First-principles data

Al₂O₃ (aluminum oxide) (C2/c, monoclinic) was studied in hybrid DFT (HSE06), where its calculated bandgap energy equals 6.4 eV. Experimentally, Al2O3 (R-3c) has a band gap of 8.8 eV.

Within HSE06+D3, NaCa2NTe (Imma) is found to have a calculated bandgap energy of 1.3 eV.

Within DFT (r2SCAN), intermetallic Cu₂Au₁₃ (P1̄, triclinic) is found to have a calculated bandgap energy of 0.0 eV.

Within r2SCAN+rVV10, LuNaP₂S₆ (C2, monoclinic) is found to have a calculated bandgap energy of 3.0 eV.

Ag2Al2TeSe3 (C2) was studied in hybrid DFT (HSE06), where its calculated bandgap energy equals 2.2 eV.

HfTi₂N₂ (hafnium titanium nitride) (Immm, orthorhombic) was studied in hybrid DFT (HSE06), where its calculated bandgap energy equals 0.0 eV.

Within hybrid DFT (HSE06), stibnite Sb2S3 (Pnma) is found to have a calculated bandgap energy of 1.8 eV. In experiments on Sb2S3 (Pnma), the band gap is 1.7 eV (antimonite).

Mg₂MnN₂ (magnesium manganese nitride) (I4/mmm, tetragonal) was studied in hybrid DFT (HSE06), where its calculated bandgap energy equals 0.4 eV.